Calculated properties

Task: estimate the r2SCAN meta-GGA result for monoclinic Ga$_{2}$Al$_{2}$N$_{2}$AsP (P2, monoclinic).
Answer: cell parameter a 4.982 angstrom, unit-cell edge length b 4.987 angstrom, length of lattice vector c 5.018 angstrom, density 4.360 g/cm^3, average nearest-neighbour interatomic distance 2.083 angstrom and ∠(a, c) of the conventional cell 90.13 deg

Task: estimate the PBE+D3(BJ) result for MoReS4 (R3m) (at 4.5 GPa).
Answer: cell parameter a 3.101 angstrom, length of lattice vector c 34.43 angstrom, density 7.132 g/cm^3, average nearest-neighbour interatomic distance 2.385 angstrom, shortest S nearest-neighbour distance 2.377 angstrom and first-shell S bond distance (max.) 2.403 angstrom

Task: estimate the DFT (PBE) result for tetragonal Zr$_{3}$GeO$_{8}$ (I$\bar{4}$2m, tetragonal) (-1.6% biaxial strain in the (001) plane).
Answer: cell parameter a 4.961 angstrom, length of lattice vector c 10.70 angstrom, density 5.981 g/cm^3, average nearest-neighbour interatomic distance 1.945 angstrom, shortest Zr nearest-neighbour distance 2.034 angstrom and first-shell Zr bond distance (max.) 2.206 angstrom
Experiment gives unstrained Zr3GeO8 (I-42m) a = 5.005, c = 10.452 Å (diffraction).

Q: What does DFT (PBE) give for GaAlP2 (P-4m2) (+2% biaxial strain in the (001) plane)?
A: The cell parameter a is 3.973 angstrom, the length of lattice vector c is 5.400 angstrom, the density is 3.091 g/cm^3, the average nearest-neighbour interatomic distance is 2.399 angstrom, the shortest P nearest-neighbour distance is 2.396 angstrom and the first-shell P bond distance (max.) is 2.408 angstrom.

Q: What does DFT (PBE) give for InGaPAs (P3m1)?
A: The cell parameter a is 4.124 angstrom, the length of lattice vector c is 20.49 angstrom, the density is 4.794 g/cm^3 and the average nearest-neighbour interatomic distance is 2.497 angstrom.

Q: What does DFT (PBEsol) give for tetragonal Pb$_{2}$HfTiO$_{6}$ (I4/m, tetragonal) (-0.8% biaxial strain in the (001) plane)?
A: The cell parameter a is 5.592 angstrom, the length of lattice vector c is 8.128 angstrom, the density is 9.626 g/cm^3, the average nearest-neighbour interatomic distance is 2.102 angstrom, the shortest Hf nearest-neighbour distance is 2.057 angstrom and the first-shell Hf bond distance (max.) is 2.078 angstrom.

Task: estimate the DFT (PBE) result for rhombohedral TiVMoC$_{2}$ (R3m, rhombohedral).
Answer: cell parameter a 3.026 angstrom, length of lattice vector c 21.23 angstrom, density 6.475 g/cm^3 and average nearest-neighbour interatomic distance 2.091 angstrom

Task: estimate the DFT (PBEsol) result for GeSi2N4 (Pm) (-2% biaxial strain in the (100) plane).
Answer: cell parameter a 7.816 angstrom, unit-cell edge length b 2.910 angstrom, length of lattice vector c 7.614 angstrom, density 4.050 g/cm^3, average nearest-neighbour interatomic distance 1.743 angstrom and shortest N nearest-neighbour distance 1.711 angstrom

Task: estimate the DFT (PBEsol) result for orthorhombic InAlAsSb (Pmm2, orthorhombic) (+3.6% uniaxial strain along [001]).
Answer: cell parameter a 4.249 angstrom, unit-cell edge length b 4.294 angstrom, length of lattice vector c 6.326 angstrom, density 4.871 g/cm^3, average nearest-neighbour interatomic distance 2.594 angstrom and shortest In nearest-neighbour distance 2.664 angstrom

Q: What does PBE+U give for tetragonal CoNi$_{6}$O$_{8}$ (I4/mmm, tetragonal)?
A: The cell parameter a is 5.900 angstrom and the length of lattice vector c is 8.319 angstrom.

Q: What does DFT (PBEsol) give for rhombohedral TiSn$_{3}$S$_{8}$ (R$\bar{3}$m, rhombohedral) (+2% uniaxial strain along [11-20])?
A: The cell parameter a is 7.317 angstrom, the length of lattice vector c is 17.16 angstrom, the density is 4.082 g/cm^3, the average nearest-neighbour interatomic distance is 2.494 angstrom, the shortest Ti nearest-neighbour distance is 2.439 angstrom and the first-shell Ti bond distance (max.) is 2.454 angstrom.

Q: What does DFT (PBEsol) give for hexagonal BaMoS$_{3}$ (P6$_{3}$/mmc, hexagonal)?
A: The cell parameter a is 6.640 angstrom, the length of lattice vector c is 5.756 angstrom, the density is 4.979 g/cm^3, the average nearest-neighbour interatomic distance is 2.603 angstrom, the shortest S nearest-neighbour distance is 2.424 angstrom and the first-shell S bond distance (max.) is 2.424 angstrom.

Q: What does DFT (PBE) give for tetragonal ZrSnS$_{4}$ (P$\bar{4}$m2, tetragonal)?
A: The cell parameter a is 4.392 angstrom, the length of lattice vector c is 6.848 angstrom, the density is 4.251 g/cm^3 and the average nearest-neighbour interatomic distance is 2.527 angstrom.

Q: What does DFT (PBE) give for RbHgF3 (Pm-3m)?
A: The cell parameter a is 4.626 angstrom, the density is 5.755 g/cm^3, the average nearest-neighbour interatomic distance is 2.504 angstrom, the shortest F nearest-neighbour distance is 2.313 angstrom and the first-shell F bond distance (max.) is 2.313 angstrom.
Experimentally, it has a = 4.47 Å.

Task: estimate the DFT (PBE) result for orthorhombic Ta$_{2}$NbAsO$_{10}$ (Amm2, orthorhombic) (-1.5% biaxial strain in the (001) plane).
Answer: cell parameter a 6.918 angstrom, unit-cell edge length b 6.929 angstrom, length of lattice vector c 9.366 angstrom, density 5.102 g/cm^3, average nearest-neighbour interatomic distance 1.820 angstrom and shortest O nearest-neighbour distance 1.716 angstrom

Q: What does DFT (PBE) give for rhombohedral Ge$_{9}$Si (R3m, rhombohedral) (-1.5% biaxial strain in the (10-10) plane)?
A: The cell parameter a is 4.055 angstrom, the length of lattice vector c is 48.78 angstrom, the density is 4.945 g/cm^3, the average nearest-neighbour interatomic distance is 2.447 angstrom, the shortest Ge nearest-neighbour distance is 2.400 angstrom and the first-shell Ge bond distance (max.) is 2.477 angstrom.

Task: estimate the DFT (PBEsol) result for rhombohedral PdCoNi$_{6}$ (R$\bar{3}$m, rhombohedral).
Answer: cell parameter a 3.966 angstrom, length of lattice vector c 19.50 angstrom, density 9.701 g/cm^3, average nearest-neighbour interatomic distance 2.371 angstrom, shortest Ni nearest-neighbour distance 2.337 angstrom and first-shell Ni bond distance (max.) 2.930 angstrom

Task: estimate the PBE+D3(BJ) result for hexagonal WMoS$_{2}$Se$_{2}$ (P$\bar{6}$m2, hexagonal) (-1% biaxial strain in the (0001) plane).
Answer: cell parameter a 3.182 angstrom, length of lattice vector c 12.46 angstrom, density 7.627 g/cm^3, average nearest-neighbour interatomic distance 2.462 angstrom, shortest Se nearest-neighbour distance 2.518 angstrom and first-shell Se bond distance (max.) 2.518 angstrom

Q: What does DFT (PBEsol) give for tetragonal Hf$_{2}$Nb$_{2}$CrN$_{5}$ (I4/mmm, tetragonal)?
A: The cell parameter a is 3.107 angstrom, the length of lattice vector c is 21.84 angstrom, the density is 10.47 g/cm^3, the average nearest-neighbour interatomic distance is 2.114 angstrom, the shortest N nearest-neighbour distance is 2.041 angstrom and the first-shell N bond distance (max.) is 2.317 angstrom.

Q: What does DFT-LDA give for pyrochlore Y$_{2}$Ru$_{2}$O$_{7}$?
A: The cell parameter a is 9.982 angstrom, the density is 6.570 g/cm^3 and the average nearest-neighbour interatomic distance is 2.012 angstrom.
Experimentally, it has a = 10.143 Å (pyrochlore, neutron powder diffraction).

Task: estimate the DFT (PBEsol) result for orthorhombic Cs$_{2}$CoSe$_{2}$ (Ibam, orthorhombic) (-1.6% biaxial strain in the (100) plane) (remark: not the ground state).
Answer: cell parameter a 7.446 angstrom, unit-cell edge length b 13.90 angstrom, length of lattice vector c 6.356 angstrom, density 4.873 g/cm^3, average nearest-neighbour interatomic distance 2.833 angstrom and shortest Co nearest-neighbour distance 2.397 angstrom

Task: estimate the DFT (PBEsol) result for orthorhombic Co$_{5}$Pd (Amm2, orthorhombic) (-1.5% biaxial strain in the (001) plane).
Answer: cell parameter a 7.993 angstrom, unit-cell edge length b 2.502 angstrom, length of lattice vector c 13.16 angstrom, density 10.12 g/cm^3, average nearest-neighbour interatomic distance 2.418 angstrom and shortest Co nearest-neighbour distance 2.365 angstrom

Task: estimate the DFT (PBEsol) result for InAl3 (Cmmm).
Answer: cell parameter a 5.991 angstrom, unit-cell edge length b 8.073 angstrom, length of lattice vector c 3.092 angstrom, density 4.347 g/cm^3 and average nearest-neighbour interatomic distance 2.951 angstrom

Q: What does DFT (PBE) give for tetragonal Sr$_{2}$SbTaO$_{6}$ (P4/mmm, tetragonal) (at 8 GPa)?
A: The cell parameter a is 4.114 angstrom, the length of lattice vector c is 8.266 angstrom, the density is 6.813 g/cm^3 and the average nearest-neighbour interatomic distance is 2.189 angstrom.